Simulation summary

We ran r²SCAN+D3(BJ) on C₁₀H₈N₂S₂ (space group #14) (remark: doubtful: it includes the strain energy of another functional's geometry) and found that its E_form is -0.1 eV per atom. We ran PBEsol on Ti₂RuNi₂Al₅ (space group #123) and found that its B0 is 146 GPa. We ran MACE-MPA-0 (machine-learned potential) on ScGa₂ (space group #63) (remark: doubtful: it relaxed to a cell whose proportions differ from the given one's by over 8%) and found that its atomic volume is 18 Å³ per atom. Measurements on ScGa2 (Imma) find a volume of 18.06 Å³/atom (diffraction). We ran r2SCAN on AgPbSeF (space group P4/nmm) (-1% biaxial strain in the (001) plane) and found that its directionally averaged hole effective mass (harmonic mean) is 0.663 m₀, its strain energy per atom is 1.238 meV atom⁻¹ and its average in-plane stress (tensile positive) is -0.902 GPa. We ran r2SCAN on PtCu (space group C2) and found that its minimum first-shell coordination distance d_min of Cu is 2.623 angstrom and its first-shell Cu bond distance (max.) is 2.762 angstrom. When zinc hexafluorotitanate (space group #225) (P = 12 GPa) is calculated with LC-ωPBE, the computed bandgap energy is 12.1 eV. When TiZrCr (space group #74) is calculated with PBEsol, the computed bandgap energy is 0.0 eV. When V₃Cr₂ (space group #139) is calculated with PBEsol, the E_form is -0.1 eV per atom. When CsAgS₃ (space group #15) is calculated with MS0 (remark: doubtful: it includes the strain energy of another functional's geometry), the E_form is -0.5 eV per atom. When HfNbPtS6 (space group P3m1) (-1.5% biaxial strain in the (0001) plane) is calculated with r²SCAN+D3(BJ), the lattice parameter a is 3.461 angstrom, the c lattice constant is 17.14 angstrom, the volumetric mass density is 6.154 g/cc, the average nearest-neighbor distance ⟨dNN⟩ is 2.453 angstrom, the minimum first-shell coordination distance d_min of Nb is 2.489 angstrom and the first-shell Nb bond distance (max.) is 2.490 angstrom. When monoclinic CBr4 (space group C2/c) (at 8 GPa) is calculated with vdW-DF2, the me* is 1.54 m₀. We ran PET-OMat-S+D3(BJ) (machine-learned potential) on NaCl (space group R3m) (+3% biaxial strain in the (11-20) plane) and found that its atomic volume is 29 Å³ per atom. Measurements on unstrained NaCl (Fm-3m) find a volume of 22.43 Å³/atom (diffraction). We ran PET-OMAD-S (machine-learned potential) on SnIn2GeP4 (space group Fmm2) and found that its Hill-averaged shear modulus GH is 26.07 GPa, its Hill Young's modulus EH is 66.99 GPa, its Poisson's ratio (Voigt–Reuss–Hill average) is 0.285, its polycrystalline P-wave velocity is 4.256 km/s, its S-wave velocity of the polycrystalline material is 2.334 km/s and its Debye temperature from elastic wave velocities is 270.0 K. We ran revPBE0 on gold trichloride (space group #14) (under biaxial strain of +2.25% in the (001) plane, other dimensions fixed) and found that its strong-absorption onset (α = 10 μm⁻¹) is 3.562 eV, its reflectance at 589 nm is 12.91 %, its RI at 589 nm is 2.121, its 589 nm extinction coefficient is 0.000, its RI at 193 nm is 1.531 and its 193 nm extinction coefficient is 1.206. We ran r2SCAN on Ba₅Se₄Te (space group #87) (lattice fixed to that of Sr₅Se₄Te) and found that its c33 is 172.0 GPa, its c44 is 10.86 GPa, its Poisson's ratio (Voigt–Reuss–Hill average) is 0.335, its polycrystalline P-wave velocity is 4.306 km/s, its S-wave velocity of the polycrystalline material is 2.147 km/s and its Debye temperature from elastic wave velocities is 225.1 K. When Ba₃FeSn₂O₉ (space group #164) (under uniaxial strain of -0.8% in the [112̄0] direction) is calculated with optPBE-vdW, the atomic volume is 14 Å³ per atom.